When hcp Re in P63/mmc is calculated with DFT-LDA, the density of states within about 0.2 eV of the Fermi level is 0.772 states/eV per atom.

When AsVSe4 in P-6m2, no. 187 is calculated with r2SCAN+rVV10, the density of states within about 0.2 eV of the Fermi level is 0.219 states/eV per atom, the spin polarisation near the Fermi level is 1.58 % and the largest spin moment on one atom is 1.139 μB.

We ran DFT-LDA on MoPtSe4 in P-6m2, no. 187 and found that its density of states within about 0.2 eV of the Fermi level is 0.511 states/eV per atom.

When copper aluminum oxide (CuAlO2) in P4mm, no. 99 (lattice fixed to that of CuGaO2) is calculated with PBE+D3(BJ), the density of states within about 0.2 eV of the Fermi level is 0.333 states/eV per atom and the mean Fermi velocity is 4.896 10⁵ m/s.

We ran DFT-LDA on WO2Cl in P4/mmm (+1.6% biaxial strain in the (001) plane, other dimensions held) and found that its density of states within about 0.2 eV of the Fermi level is 0.338 states/eV per atom, its mean Fermi velocity is 6.384 10⁵ m/s, its energy relative to the unstrained cell is 14.98 meV/atom and its mean in-plane stress, positive in tension is 8.724 GPa.

When diiron nitride (Fe2N) in P-31m, no. 162 is calculated with GGA-PBE, the density of states within about 0.2 eV of the Fermi level is 0.982 states/eV per atom, the spin polarisation near the Fermi level is -49.03 % and the largest spin moment on one atom is 1.595 μB. Measurements on Fe2N (Pbcn) find an ordered moment of 0.06 μB (for Fe, average moment per Fe).

When NbWS4 in P-6m2, no. 187 is calculated with DFT-LDA, the density of states within about 0.2 eV of the Fermi level is 0.430 states/eV per atom.

When BaFeO3 in Pm-3m, no. 221 is calculated with DFT-LDA, the density of states within about 0.2 eV of the Fermi level is 0.243 states/eV per atom, the spin polarisation near the Fermi level is -28.76 % and the largest spin moment on one atom is 2.695 μB.

When Sb2S2Te in I4/mmm, no. 139 is calculated with GGA-PBE (remark: doubtful), the density of states within about 0.2 eV of the Fermi level is 0.143 states/eV per atom.

We ran rSCAN on niobium dioxide (NbO2) in I41/amd, no. 141 and found that its density of states within about 0.2 eV of the Fermi level is 0.232 states/eV per atom.

When RuNbP2 in P3m1, no. 156 (under 6 GPa pressure) is calculated with GGA-PBEsol, the density of states within about 0.2 eV of the Fermi level is 0.832 states/eV per atom and the mean Fermi velocity is 3.555 10⁵ m/s.

When WMoC in P3m1, no. 156 is calculated with revTPSS, the density of states within about 0.2 eV of the Fermi level is 0.461 states/eV per atom and the mean Fermi velocity is 6.630 10⁵ m/s.

When CoPtPdNi in Pm (+1% biaxial strain in the (001) plane) is calculated with GGA-PBEsol, the density of states within about 0.2 eV of the Fermi level is 1.276 states/eV per atom, the spin polarisation near the Fermi level is -64.30 %, the largest spin moment on one atom is 1.913 μB, the energy relative to the unstrained cell is 2.178 meV/atom and the mean in-plane stress, positive in tension is 2.676 GPa.

When CoAgSi2 in Pmc21, no. 26 (ε_biax = -1% in the (100) plane) is calculated with GGA-PBEsol, the density of states within about 0.2 eV of the Fermi level is 0.361 states/eV per atom and the energy relative to the unstrained cell is 1.101 meV/atom.

We ran GGA-PBE on Cu2CdSn in P-6m2, no. 187 (+2.4% equibiaxial strain in (11-20), other strain components zero) and found that its density of states within about 0.2 eV of the Fermi level is 0.480 states/eV per atom, its mean Fermi velocity is 9.324 10⁵ m/s and its mean in-plane stress, positive in tension is 3.322 GPa.

We ran GGA-PBE on LiInOTe in Pmm2, no. 25 (-2.25% equibiaxial strain in (001), other strain components zero) and found that its density of states within about 0.2 eV of the Fermi level is 0.255 states/eV per atom, its mean Fermi velocity is 4.893 10⁵ m/s, its energy relative to the unstrained cell is 7.206 meV/atom and its mean in-plane stress, positive in tension is -2.419 GPa.

When Cu2H in C2/m, no. 12 (lattice fixed to that of V2H) is calculated with GGA-PBE, the density of states within about 0.2 eV of the Fermi level is 0.191 states/eV per atom and the mean Fermi velocity is 8.519 10⁵ m/s.

We ran DFT-LDA on CoNi2RuSi4 in Pm, no. 6 (under 6 GPa pressure) and found that its density of states within about 0.2 eV of the Fermi level is 0.427 states/eV per atom, its spin polarisation near the Fermi level is -14.64 % and its largest spin moment on one atom is 0.131 μB.

When RuNiGeSi in Pm, no. 6 is calculated with DFT-LDA, the density of states within about 0.2 eV of the Fermi level is 0.386 states/eV per atom.

We ran GGA-PBE on Mg4PbP2Bi2 in P4/mmm, no. 123 and found that its density of states within about 0.2 eV of the Fermi level is 0.595 states/eV per atom.

We ran r2SCAN+rVV10 on ZrTaCN in R3m, no. 160 (ε_biax = +4.5% in the (0001) plane) and found that its density of states within about 0.2 eV of the Fermi level is 0.322 states/eV per atom, its mean Fermi velocity is 7.311 10⁵ m/s, its energy relative to the unstrained cell is 75.30 meV/atom and its mean in-plane stress, positive in tension is 21.97 GPa.

We ran GGA-PBEsol on rutile vanadium dioxide and found that its density of states within about 0.2 eV of the Fermi level is 0.498 states/eV per atom, its spin polarisation near the Fermi level is 86.79 % and its largest spin moment on one atom is 1.001 μB.

We ran SCAN on Ta3Ti2C5 in C2/m, no. 12 and found that its density of states within about 0.2 eV of the Fermi level is 0.285 states/eV per atom.

We ran GGA-PBEsol on TaMoC2 in Pmm2, no. 25 and found that its density of states within about 0.2 eV of the Fermi level is 0.616 states/eV per atom and its mean Fermi velocity is 3.702 10⁵ m/s.

We ran AM05 on Mg2GeHgO4 in R3m, no. 160 and found that its density of states within about 0.2 eV of the Fermi level is 0.192 states/eV per atom.

We ran r²SCAN on stannite Cu2MnSnSe4 in I-42m and found that its density of states within about 0.2 eV of the Fermi level is 0.037 states/eV per atom, its spin polarisation near the Fermi level is 19.71 % and its largest spin moment on one atom is 4.245 μB.

We ran WC on a sheet of ReSSe and found that its density of states within about 0.2 eV of the Fermi level is 0.299 states/eV per atom.

We ran GGA-PBE on fcc gold (ε = +1.6% along [001], all other strain components zero) and found that its density of states within about 0.2 eV of the Fermi level is 0.296 states/eV per atom, its mean Fermi velocity is 13.23 10⁵ m/s, its energy relative to the unstrained cell is 2.096 meV/atom and its uniaxial stress, positive in tension is 2.327 GPa.

We ran GGA-PBE on TaNbAsP in Imm2, no. 44 (ε_biax = -0.5% in the (100) plane) (remark: doubtful: the k-mesh, or the interpolation on it, may be too coarse) and found that its density of states within about 0.2 eV of the Fermi level is 0.149 states/eV per atom.

When GeSi3C4 in R3m (at 10 GPa) is calculated with GGA-PBEsol (remark: doubtful: the k-mesh, or the interpolation on it, may be too coarse), the density of states within about 0.2 eV of the Fermi level is 0.096 states/eV per atom.

We ran r²SCAN on La2CoHfO6 in Fm-3m, no. 225 (remark: not the ground state) and found that its density of states within about 0.2 eV of the Fermi level is 0.519 states/eV per atom, its spin polarisation near the Fermi level is -100 % and its largest spin moment on one atom is 2.691 μB.

We ran GGA-PBE on IrPtGeSi in Pm, no. 6 (ε_biax = +2.4% in the (001) plane) and found that its density of states within about 0.2 eV of the Fermi level is 0.170 states/eV per atom, its energy relative to the unstrained cell is 15.95 meV/atom and its mean in-plane stress, positive in tension is 6.580 GPa.